DFT results

PBEsol gives a (1 1 0)-oriented surface of monoclinic Pt₃Si (film 4.5 angstroms in thickness) a computed band gap of 0.00 eV.
r2SCAN gives Ag(Ti) in α-PbO2-type TiO₂ (1 of 8 replaced) a computed max. energy gap near E_F of 1.631 eV and a computed energy gap between occupied and unoccupied states of 0.081 eV. Experiment gives TiO2 (Pbcn) an optical gap of 3.18 eV (nanostructure, roughly, taken as an indirect gap, at an unstated temperature, by EELS and diffuse reflectance, on a nanocrystalline powder).